LaIrGaN [P4/nmm] was studied in HSE03, where its near-Fermi-level density of states (DOS, window half-width ≈ 0.2 eV) equals 0.251 states/eV per atom. InCrHf2 [P4/mmm] (+1.6% uniaxial strain parallel to [100]) was studied in rev-vdW-DF2, where its near-Fermi-level density of states (DOS, window half-width ≈ 0.2 eV) equals 0.722 states/eV per atom, its mean Fermi speed equals 3.134 10⁵ m/s, its E(ε) − E(0) equals 1.778 meV atom⁻¹ and its σ_uniaxial (tensile > 0) equals 1.862 GPa. ordered ZrIn0.5Al0.5 [P4/mmm] was studied in SG4, where its near-Fermi-level density of states (DOS, window half-width ≈ 0.2 eV) equals 0.724 states/eV per atom and its mean Fermi speed equals 4.000 10⁵ m/s. Within AM05, In2Bi2S [R-3m] is found to have a near-Fermi-level density of states (DOS, window half-width ≈ 0.2 eV) of 0.449 states/eV per atom. Cu4CoTa [F-43m] (using the TaIrCu4 cell parameters) was studied in hybrid DFT (HSE06) (remark: doubtful: the cells may be in different spin or electronic states, so their differences needn't come from the stated change), where its near-Fermi-level density of states (DOS, window half-width ≈ 0.2 eV) equals 0.338 states/eV per atom. Ir2CuAl [Fm-3m] was studied in revTPSS, where its near-Fermi-level density of states (DOS, window half-width ≈ 0.2 eV) equals 0.942 states/eV per atom and its mean Fermi speed equals 3.842 10⁵ m/s. Within MS2, L12 Pt3Cr is found to have a near-Fermi-level density of states (DOS, window half-width ≈ 0.2 eV) of 1.025 states/eV per atom, a spin polarization near E_F of 50.42 % and a maximum spin magnetic moment on a single atom of 2.774 Bohr magnetons. In experiments on it, the ordered moment is 2.88 μB (for Cr, polarized neutron diffraction). Within MS0, TiMoS4 [R3m] is found to have a near-Fermi-level density of states (DOS, window half-width ≈ 0.2 eV) of 0.237 states/eV per atom. Within DFT (PBEsol), NiCo4Fe [P3m1] is found to have a near-Fermi-level density of states (DOS, window half-width ≈ 0.2 eV) of 1.097 states/eV per atom, a spin polarization near E_F of -50.18 %, a G_H of 87.95 GPa, a Young's modulus E in the Hill approximation of 232.4 GPa, an elastic constant C11 of 356.9 GPa and an elastic constant C12 of 191.7 GPa. LuB2C2 [I4/mcm] was studied in DFT (r2SCAN), where its near-Fermi-level density of states (DOS, window half-width ≈ 0.2 eV) equals 0.151 states/eV per atom. PtCuCaSi2 [I-4m2] (+1.2% biaxial strain parallel to (001)) was studied in HSEsol, where its near-Fermi-level density of states (DOS, window half-width ≈ 0.2 eV) equals 0.336 states/eV per atom, its E(ε) − E(0) equals 2.387 meV atom⁻¹ and its average of the two in-plane principal stresses (tension taken as positive) equals 2.088 GPa. D019 Ir3Mo (+0.75% biaxial strain parallel to (0001)) was studied in DFT (PBEsol), where its near-Fermi-level density of states (DOS, window half-width ≈ 0.2 eV) equals 0.592 states/eV per atom, its E(ε) − E(0) equals 3.524 meV atom⁻¹ and its average of the two in-plane principal stresses (tension taken as positive) equals 5.296 GPa. TiCuB [Cmcm] (-1.5% biaxial strain in the (001) plane) was studied in DFT (PBEsol), where its near-Fermi-level density of states (DOS, window half-width ≈ 0.2 eV) equals 0.343 states/eV per atom, its E(ε) − E(0) equals 6.007 meV atom⁻¹ and its average of the two in-plane principal stresses (tension taken as positive) equals -6.150 GPa. Within vdW-DF3-opt1, GaZr4N2S [P-6m2] is found to have a near-Fermi-level density of states (DOS, window half-width ≈ 0.2 eV) of 0.394 states/eV per atom. Within DFT (r2SCAN), In5Au [P4/mmm] is found to have a near-Fermi-level density of states (DOS, window half-width ≈ 0.2 eV) of 0.393 states/eV per atom. LaCuO3 [R-3c] (-2.4% uniaxial strain along [0001]) was studied in DFT (PBEsol), where its near-Fermi-level density of states (DOS, window half-width ≈ 0.2 eV) equals 0.272 states/eV per atom, its E(ε) − E(0) equals 4.143 meV atom⁻¹ and its σ_uniaxial (tensile > 0) equals -4.950 GPa. Within DFT-LDA, Zr2ZnN [R-3m] is found to have a near-Fermi-level density of states (DOS, window half-width ≈ 0.2 eV) of 0.586 states/eV per atom and a mean Fermi speed of 3.413 10⁵ m/s. Within BEEF-vdW, alpha-Ti [P63/mmc] (+5.4% [0001]/[11-20] shear strain) is found to have a near-Fermi-level density of states (DOS, window half-width ≈ 0.2 eV) of 1.199 states/eV per atom, a mean Fermi speed of 2.551 10⁵ m/s, an E(ε) − E(0) of 7.480 meV atom⁻¹ and a shear stress of 2.350 GPa. MoTi [Fd-3m] was studied in hybrid DFT (HSE06), where its near-Fermi-level density of states (DOS, window half-width ≈ 0.2 eV) equals 1.170 states/eV per atom and its mean Fermi speed equals 4.923 10⁵ m/s. Al3BP3Sb [P3m1] (at 6 GPa) was studied in TM, where its near-Fermi-level density of states (DOS, window half-width ≈ 0.2 eV) equals 0.175 states/eV per atom. TiAl2 [Cmcm] (on the lattice of MoAl2) was studied in DFT (r2SCAN), where its near-Fermi-level density of states (DOS, window half-width ≈ 0.2 eV) equals 0.585 states/eV per atom. Lu3As2Bi [P-3m1] was studied in PBEsol+U+SOC, where its near-Fermi-level density of states (DOS, window half-width ≈ 0.2 eV) equals 0.271 states/eV per atom. SnZn2Hf2 [Cmmm] was studied in DFT (r2SCAN), where its near-Fermi-level density of states (DOS, window half-width ≈ 0.2 eV) equals 0.431 states/eV per atom, its intraband plasma frequency ω_p (isotropic average) equals 3.687 eV and its product of resistivity and electron mean free path, averaged over directions equals 18.09 10⁻¹⁶ Ω m². VTiSiC3 [P3m1] (at 3 GPa) was studied in BEEF-vdW, where its near-Fermi-level density of states (DOS, window half-width ≈ 0.2 eV) equals 0.445 states/eV per atom.